First-principles data

formula, space group, case, functional, remark, result
tetragonal Be2 Mo2 Ta1, P4/mbm, -, DFT (r2SCAN), −2.45 eV on another face, adsorption energy of N by r2SCAN -2.69 eV
trigonal Cu2 Na1 S2, P3̄m1, (0001) surface, DFT (r2SCAN), -, work function 5.43 eV
tetragonal Ba1 Ge3 Pd1, I4mm, -, DFT (r2SCAN), -, density 7.02 g/cm³; energy above competing phases -38 meV/atom; cohesive energy 4.14 eV/atom; states at Fermi level 0.35 per eV per atom
orthorhombic Cd1 K2 Te2, Ibam, -, r2SCAN+rVV10, -, formation energy -1.02 eV per atom
beta-HfB₂O₅, -, "neutral V_Hf defect, Hf-rich", DFT (r2SCAN), -, formation energy 16.72 eV
tetragonal Ta11 V4, P4₂/mnm, Neᵢ defect, DFT (r2SCAN), -, volume that one added Ne atom takes up 14.8 Å³; change of the cell's net moment with one Ne atom added 1.44 μB
tetragonal Al1 Na1 Se2, I4/mcm, -, hybrid DFT (HSE06), -, formation energy -1.16 eV per atom
La3RuGe3, C2/m, -, DFT (r2SCAN), -, formation energy -0.83 eV per atom
tetragonal Hf1 Sb16 Si7 Zn8, I4̄, -, HSEsol, -, density 5.41 g/cm³; energy above competing phases 118 meV/atom
In2Ga4O9, P-3c1, -, DFT (r2SCAN), -, bulk modulus 211 GPa
Sr2TeF2, I4/mmm, -, DFT (r2SCAN), -, density 4.96 g/cm³; energy above competing phases 16 meV/atom; cohesive energy 4.87 eV/atom
monoclinic P2 S6 Sb1 Tl1, P2₁, -, r2SCAN+rVV10, -, volume 24.2 Å³ per atom
tetragonal Be1 Cu2 Ge1 Te4, I4̄, neutral V_Cu defect, r2SCAN+rVV10, -, change of the net moment by a vacancy 0.00 μB
rhombohedral Li7 Nb1 O6, R3, -, hybrid DFT (HSE06), -, calculated least direct gap 5.62 eV; calculated band gap with spin-orbit coupling 5.36 eV
hexagonal La5 Sb3, P6₃/mcm, (112̄0) surface, DFT (r2SCAN), -, work function 2.79 eV
trigonal Co1 Cu1 Ge2 Hf2, P3m1, -, DFT (r2SCAN), -, formation energy -0.58 eV per atom
orthorhombic Cr11 Nb1 Si24, F222, -, r2SCANh, -, net magnetic moment 0.03 μB per atom
trigonal Cu2 Ga1 Sc3, P3̄m1, (011̄1) surface, r2SCAN+rVV10, -, work function 3.18 eV
orthorhombic Lu₂W₃O₁₂ (lutetium tungstate), Pbcn, pH: 7, "a Pourbaix diagram (r2SCAN, with tabulated energies of ions and oxides)", -, "driving force to decompose in water at pH 7 and 1.23 V 0.04 eV per atom; share of its atoms other than O and H that dissolve or leave as gas at pH 7 and 1.23 V 100 %; volume of the solids with oxygen that it turns into at pH 7 and 1.23 V, over its own 0.0"
rhombohedral Ga1 Ni3 Sc4, R3̄m, -, DFT (r2SCAN), -, volume 16.4 Å³ per atom
D022 NbPd3, I4/mmm, -, DFT-LDA, -, density 11.70 g/cm³; energy above competing phases -54 meV/atom; states at Fermi level 0.46 per eV per atom
Cs2Pb2Te3, C2/c, -, "the study of doping limits (r2SCAN+rVV10, against HSE06's band edges)", -, p-type doping limit above the valence-band top -0.04 eV; n-type doping limit below the conduction-band bottom 0.34 eV
eta2-CuAl, C2/m, (511̄) surface, DFT (r2SCAN), -, work function 4.67 eV
tetragonal B2 Fe5 Ge1, I4/mcm, "(001) surface, slab: large", RPBE, -, adsorption energy of F by RPBE -0.186 eV
tetragonal Ga4 Sb2 Se1 Sn1, I4̄, -, r2SCAN+rVV10, -, density 5.43 g/cm³; energy above competing phases 58 meV/atom; cohesive energy 3.20 eV/atom
C49 titanium disilicide, Cmcm, (021) surface, r2SCAN+rVV10, -, surface energy 1.86 J/m²
rhombohedral In2 O6 Pb1 Zn1, R3, -, DFT (r2SCAN), -, density 7.91 g/cm³; energy above competing phases 32 meV/atom; cohesive energy 4.10 eV/atom
orthorhombic ordered Mg₀.₅Zn₀.₅O, Pmc2₁, -, DFT (r2SCAN), -, flatness of the equilibrium shape 1.08; mean surface energy of the equilibrium shape 1.43 J/m²
Mg2Al2S5, P-3m1, -, hybrid DFT (HSE06), -, calculated band gap 2.94 eV
orthorhombic Cs1 Tl4 Zn1, Immm, (001) surface, RPBE, -, surface energy 0.08 J/m²
Ca23CrHf4O32, P2/m, (100) surface, DFT (r2SCAN), -, surface energy 0.81 J/m²
ScGa(BO3)2, R-3, -, hybrid DFT (HSE06), -, calculated least direct gap 6.68 eV; density 4.16 g/cm³; energy above competing phases 3 meV/atom